BiLi2K (Pmmn, #59) / optB88-vdW / formation energy: -0.53 eV/atom
Ta2WS2Se4 (Cm, #8) / r²SCAN+D3(BJ) (remark: doubtful: the gap is so narrow that the bands may be crossed or inverted) / computed smallest direct gap: 0.321 eV
AuMgBa2 (P3m1, #156) / r2SCAN meta-GGA / density of states within about 0.2 eV of the Fermi level: 1.076 states/eV per atom / Drude plasma energy (mean over directions): 2.667 eV / Drude plasma energy (in the basal plane): 2.642 eV / Drude plasma energy (along c): 2.717 eV / resistivity times mean free path, ρλ (mean over directions): 21.70 10⁻¹⁶ Ω m² / resistivity times mean free path, ρλ (in the basal plane): 23.43 10⁻¹⁶ Ω m²
monoclinic gallium(II) telluride (C2/m, #12) / HLE17 / computed band gap: 1.34 eV [measured: band gap = 1.66 eV (layered, 300 K)]
Hg4CdMg2Se7 (R3m, #160) / HSE06 hybrid DFT / computed smallest direct gap: 0.579 eV
ordered Sn0.25Ge1.75C (P3m1, #156), ε = +1% along [11-20], all other strain components zero / PET-MAD-S 1.6 (machine-learned potential) (remark: without LO-TO splitting) / highest zone-center phonon: 700 cm-1
Mg2GeZnO4 (Pmm2, #25) / DFT (PBEsol) / volume: 10.9 Å³/atom
CdZn3Se3Te (Cm) / DFT (PBEsol) / volume: 25.1 Å³/atom
Hf2YN3 (P-3m1, #164) / DFT-LDA (remark: doubtful: it includes the strain energy of another functional's geometry) / formation energy: -2.15 eV/atom
AuRu2Hf3 (P4/mmm, #123) / r2SCAN meta-GGA / formation energy: -0.71 eV/atom
ScGaAl2N4 (P3m1) / DFT-LDA / hole mass (harmonic mean over directions): 0.841 m_e / shear modulus (Hill average): 81.47 GPa / Young's modulus (Hill average): 213.8 GPa / elastic constant C11: 325.3 GPa / elastic constant C12: 127.5 GPa
rhombohedral AlBiO3 / SG4 / volume: 10.9 Å³/atom
NiRuNb2 (P4/mmm, #123) / DFT (PBEsol) / density of states within about 0.2 eV of the Fermi level: 0.865 states/eV per atom / mean Fermi velocity: 5.035 10⁵ m/s
Y2LaCs3S6 (Cm, #8) / HSE06 hybrid DFT / computed smallest direct gap: 3.610 eV
ordered Sc0.2Ga0.4Al0.4N (R3m, #160), -0.5% (0001) biaxial strain / PET-OMat-S (machine-learned potential) / lowest optical phonon at the zone centre (negative if imaginary): 71.04 cm⁻¹
Pd2CaPSb (I4mm, #107) / DFT (PBEsol) / formation energy: -0.77 eV/atom
galena (lead sulphide), -1.5% uniaxial deformation along [110] / DFT-LDA / volume: 24.9 Å³/atom [measured: unstrained PbS (Fm-3m): volume = 26.06 Å³/atom (250 K, diffraction)]
Zn5MgS4Se2 (P3m1, #156), ε_biax = +2% in the (0001) plane, all other strains zero / DFT (PBEsol) / energy relative to the unstrained cell: 8.031 meV/atom / mean in-plane stress, positive in tension: 2.968 GPa
La2InSi (P4/mmm) / HSE06 hybrid DFT / computed band gap: 0.00 eV
hexagonal FeInO3 (P63/mmc, #194), at p = 12 GPa / r2SCAN meta-GGA (remark: not the ground state) / change in volume: -5.594 %
ZnSiSO2 (Pmc21, #26), at p = 4 GPa / HISS / computed smallest direct gap: 3.978 eV
CoNiO2 (R-3m, #166), ε_biax = +3.6% in the (0001) plane, all other strains zero / optB88-vdW / density of states within about 0.2 eV of the Fermi level: 0.459 states/eV per atom / mean Fermi velocity: 2.124 10⁵ m/s / energy relative to the unstrained cell: 27.53 meV/atom / mean in-plane stress, positive in tension: 12.05 GPa
ordered In0.5Ga0.5Te (P4/mmm, #123), at p = 1.5 GPa / MACE-MPA-0 (machine-learned potential) / volume: 27.6 Å³/atom
ZnTi2Ge (P4/mmm, #123) / HSE06 hybrid DFT / elastic Debye temperature: 472.3 K